First-principles data

## ZrCo2Si2 (I4/mmm, tetragonal), -2.25% uniaxial strain along [110], other dimensions held
DFT-LDA results
mean density of states in a window of roughly ±0.2 eV centred on EF: 0.469 states/eV per atom
strain energy Es: 8.339 meV per atom
uniaxial normal stress (compression negative): -9.837 GPa

## HfPtS4 (P2/m)
GLLB-SC results
calculated energy band gap: 1.09 eV

## NiV2 (Fm-3m)
PET-OMat-S (machine-learned potential) results
lowest q = 0 optical phonon frequency ν_opt (minus sign if imaginary): 216.6 cm⁻¹

## TiPbO3 (Amm2, orthorhombic), on the lattice of BaTiO3
GLLB-SC results
effective mass of electrons: 1.09 m₀

## InScN2 (R-3m, rhombohedral)
DFT-LDA results
effective mass of electrons: 0.69 m₀

## GaIn3Te2Se2 (F222, orthorhombic)
PET-OMat-S (machine-learned potential) results
remark: without LO-TO splitting
highest-frequency Γ mode without LO–TO splitting: 205 cm⁻¹

## Zn3CdO4 (Cm, monoclinic), +1.2% biaxial strain in the (001) plane
PBEsol+D3 results
mean atomic volume: 12.8 Å3/atom

## ZnGaInO4 (R3m, rhombohedral)
SevenNet-0 (machine-learned potential) results
enthalpy of formation: -1.68 eV atom⁻¹

## Bi2SnInCu2Pd2 (P3m1, trigonal), +3.38% shear strain between [1-100] and [0001]
r2SCAN+rVV10 results
mean density of states in a window of roughly ±0.2 eV centred on EF: 0.340 states/eV per atom

## aktashite (Hg3Cu6As4S12), -3% uniaxial strain along [0001], other dimensions held
GGA-PBE results
calculated energy band gap: 0.52 eV

## NbVS4, nanosheet, -2% uniaxial strain along a shortest lattice vector
DFT-LDA results
mean density of states in a window of roughly ±0.2 eV centred on EF: 0.893 states/eV per atom
largest on-site spin moment: 0.000 μ_B

## W4Ti (C2/m, monoclinic)
PET-OMat-S (machine-learned potential) results
mean atomic volume: 16.1 Å3/atom

## WC-type MoN
GGA-PBE results
mean atomic volume: 10.1 Å3/atom
expt.: MoN (P63mc): volume 10.01 Å³/atom (diffraction)

## CrNaO2 (C2/m, monoclinic)
LDA+U results
largest on-site spin moment: 2.953 μ_B

## MgOsP2 (R3m)
revPBE results
remark: doubtful: it includes the strain energy of another functional's geometry
enthalpy of formation: 0.05 eV atom⁻¹

## Al3AgNa2O6 (C2/c, monoclinic)
GGA-PBEsol results
S-wave velocity of the polycrystalline material: 3.904 km s⁻¹
θD from the mean sound velocity: 604.7 K

## corundum-type In2O3 (R-3c, rhombohedral)
PW91 results
effective mass of electrons: 0.16 m₀
expt.: In2O3 (Ia-3): electron mass 0.3 m_e (density-of-states)

## ZnCdSe2 (P3m1, trigonal)
r²SCAN results
remark: without LO-TO splitting
highest-frequency Γ mode without LO–TO splitting: 209 cm⁻¹

## T2-V5B2Si, +2.4% uniaxial strain along [100], other dimensions held
r2SCAN+rVV10 results
mean density of states in a window of roughly ±0.4 eV centred on EF: 0.445 states/eV per atom

## ZnMgO2 (C2/m, monoclinic)
DFT-LDA results
mean atomic volume: 9.4 Å3/atom

## B2 FeCo
RPBE results
bulk modulus B: 171 GPa
expt.: bulk modulus 188 GPa (300 K)

## SnWO5 (I4mm)
GGA-PBE results
ρ_calc: 4.771 g/cm³
average nearest-neighbor distance: 1.867 Å
lattice parameter a: 5.331 Å
lattice constant c: 9.370 Å
⟨d⟩ from the Sn site to its 5 NNs: 2.005 Å

## CdPbSSe (P3m1, trigonal)
GGA-PBE results
lattice parameter a: 4.398 Å
lattice constant c: 23.46 Å
ρ_calc: 5.458 g/cm³
average nearest-neighbor distance: 2.703 Å

## VSiC2 (P3m1, trigonal)
GGA-PBEsol results
mean density of states in a window of roughly ±0.4 eV centred on EF: 0.433 states/eV per atom
spin polarization around the Fermi energy: 14.59 %
largest on-site spin moment: 0.506 μ_B